Calculated properties

YRu₂Ga₂C (P4/mmm) by LDA => near-Fermi-level density of states (DOS, window half-width ≈ 0.2 eV) 0.522 states/eV per atom
Mn₂CoSn (F4̄3m), +1.2% strain applied along the [111] axis by optB88-vdW => calculated band gap 0.0 eV
BaRhZn₂ (R3m), same cell size and shape as BaRhCu₂ by SCAN => near-Fermi-level density of states (DOS, window half-width ≈ 0.2 eV) 0.449 states/eV per atom, Fermi velocity averaged over the Fermi surface 4.434 10⁵ m/s
ordered Al₀.₂₅In₀.₂₅Ga₀.₅Sb₀.₇₅As₀.₂₅ (Cm) by PBEsol => E_form -0.1 eV per atom
NaAlSe₂ (C2/c), (001) plane strained biaxially by +0.8% by PET-OMat-S+D3(BJ) (machine-learned potential) (remark: doubtful: it relaxed to a cell whose proportions differ from the given one's by over 8%) => V/N 23 Å3/atom
Ti2TaRe3 (P3m1) by HSE06 (remark: doubtful: it includes the strain energy of another functional's geometry) => E_form -0.4 eV per atom
CaAg₅In (I4̄m2) by PET-OMAD-S (machine-learned potential) => V/N 20 Å3/atom
BaCuAs (P6̄m2) by AM05 => E_form -0.7 eV per atom
ordered MgHfAs₁.₅P₀.₅ (Pm) by PET-OMat-S (machine-learned potential) => V/N 20 Å3/atom
α-oxygen (O), external pressure of 3 GPa by HSE06+D3(BJ) (remark: without LO-TO splitting) => ω_max(Γ) 1744 1/cm
CaNiC (P4₂/mmc), same cell size and shape as CaNiN by HSE12s (remark: without LO-TO splitting) => ω_max(Γ) 897 1/cm
Mg₂CuInSe₄ (Cm) by PBEsol => E_form -0.8 eV per atom
Al₃B₂P₃As₂ (R3m), (0001) plane strained biaxially by -1.5% by HSE06 (remark: without LO-TO splitting) => ω_max(Γ) 759 1/cm
LiCdSBr (P3m1) by PBEsol => E_form -1.1 eV per atom
columbite-type tin dioxide, (001) plane strained biaxially by +2.4% by CHGNet 0.3.0 (machine-learned potential) => V/N 13 Å3/atom [measured: unstrained SnO2 (P42/mnm): volume 11.92 Å³/atom (diffraction)]
GaAl₂PAs₂ (I4̄m2) by PET-MAD-S 1.6 (machine-learned potential) (remark: without LO-TO splitting) => ω_max(Γ) 412 1/cm
ordered HfCuSiAs₀.₅P₀.₅ (P4mm) by AM05 => E_form -0.7 eV per atom
Mo₃AlGa₂Sb₃ (Fmm2), -2.4% biaxial strain parallel to (100), zero out-of-plane strain by PET-OMAD-S (machine-learned potential) (remark: without LO-TO splitting) => ω_max(Γ) 353 1/cm
Ni₂AuIn (P4/mmm) by r²SCAN => density 12.41 g/cc, average distance from each atom to its closest neighbor 2.687 Å, lattice parameter a 4.003 Å, c-axis lattice parameter 3.584 Å, mean In-site bond distance (CN = 12) 2.735 Å
Sc4SiO8 (C2/m) by r²SCAN => conduction-band effective mass 2.54 m_e
As3BN4 (P-43m), on the lattice of In3BN4 by SevenNet-0 (machine-learned potential) (remark: without LO-TO splitting) => ω_max(Γ) 761 1/cm
FrAu3SeS (Cm) by HSE06 (remark: doubtful: it includes the strain energy of another functional's geometry) => formation energy referenced to the P3̄m1 phases of FrAu₃Se₂ and FrAu₃S₂ 2.35 meV atom⁻¹
HfNb₂N (P4/nmm), (001) plane strained biaxially by +1% by PBEsol (remark: without LO-TO splitting) => ω_max(Γ) 569 1/cm
W₂Ru₃Al₃ (P6̄m2) by SOGGA (remark: doubtful) => near-Fermi-level density of states (DOS, window half-width ≈ 0.2 eV) 0.631 states/eV per atom